First-principles data

We ran DFT (LDA) on Co5Cu2 in R-3m and found that its net moment is 1.10 μB per atom.

We ran DFT (LDA) on Ni3Fe2Mn in C2/m, No. 12 and found that its net moment is 1.65 μB per atom.

When AlMn3Nb2(10-10) in P63/mmc, No. 194 (film 12.5 angstroms in thickness) is calculated with DFT-PBEsol, the net moment is 0.42 μB per atom.

When Rh3Ni3MnTa in Amm2, No. 38 is calculated with r2SCAN+rVV10, the net moment is 0.71 μB per atom.

When a (010) film of PtNi2 (about 11 Å thick, with Fe for the outermost Ni) is calculated with PBEsol+SOC, the net moment is 0.94 μB per atom.

We ran DFT-PBEsol on Cr2As(100) in P4/nmm, No. 129 (film 10.5 angstroms in thickness) (remark: doubtful) and found that its net moment is 0.49 μB per atom.

We ran DFT-PBEsol on Ni4Pd3Pt in I4/mmm, No. 139 and found that its net moment is 0.53 μB per atom.

When NiPd5(10-10) in R32, No. 155 (film 8.1 angstroms in thickness) is calculated with r2SCAN+rVV10, the net moment is 0.48 μB per atom.

We ran DFT-HSE06 on the (110) surface of LiNbFeSn in F-43m (4.3 Å film) (remark: doubtful) and found that its net moment is 0.58 μB per atom.

When a 2D sheet of MnSbTe in P3m1, No. 156 (2L) is calculated with HISS, the net moment is 0.99 μB per atom.

We ran PBEsol+SOC on the (100) surface of Fe7Co in I4/mmm (4.0 Å film) and found that its net moment is 2.59 μB per atom.

In the lab, Al2EuGe2 (P-3m1) shows a saturation moment per atom of 1.4 μB (trigonal CaAl2Si2-type, single crystal, 2 K, isothermal magnetization). When Al2EuGe2 in P-3m1, No. 164 is calculated with DFT-r2SCAN, the net moment is 1.39 μB per atom.

We ran DFT-PBEsol on the (100) surface of WRhNi6 in I4/mmm (9.1 Å film) and found that its net moment is 0.10 μB per atom.

When CuPd3Fe(110) in Cmcm, No. 63 (film 7.6 angstroms in thickness) is calculated with DFT-PBEsol, the net moment is 0.84 μB per atom.

We ran DFT (LDA) on a film with its surfaces parallel to the (10-10) planes of chromium monogermanide (approx. thickness 12 Å, Pb instead of the outermost Ge) and found that its net moment is 0.00 μB per atom.

We ran DFT-PBEsol on Mn2SrF6(10-11) in P-31m, No. 162 (film 10.5 angstroms in thickness) and found that its net moment is 1.11 μB per atom.

We ran DFT-PBEsol on the (100) surface of Co3Al2B2 in Cmmm (7.3 Å film) and found that its net moment is 0.08 μB per atom.

We ran DFT-r2SCAN on a film with its surfaces parallel to the (100) planes of Co4FeGe (approximately 15 Å thick, indexed in the unit cell of the ordered structure) and found that its net moment is 1.56 μB per atom.

When Co4RhIr3(11-20) in R3m, No. 160 (film 6.6 angstroms in thickness) is calculated with DFT (LDA), the net moment is 0.88 μB per atom.

We ran PBEsol+SOC on VTa2O6 in P-31m, No. 162 and found that its net moment is 0.33 μB per atom.

When VAgRb2Se4(100) in Fddd, No. 70 (film 4.4 angstroms in thickness) is calculated with DFT-r2SCAN, the net moment is 0.25 μB per atom.

We ran LDA (VWN) on rock-salt chromium(III) nitride(001) (film 4.1 angstroms in thickness) (remark: not the ground state; doubtful) and found that its net moment is 0.00 μB per atom.

We ran LDA+SOC on Cu2Ni3Co in P4mm, No. 99 and found that its net moment is 0.46 μB per atom.

We ran DFT-PBEsol on the (100) surface of BaMnCoP2 in I-4m2 (7.6 Å film) and found that its net moment is 0.41 μB per atom.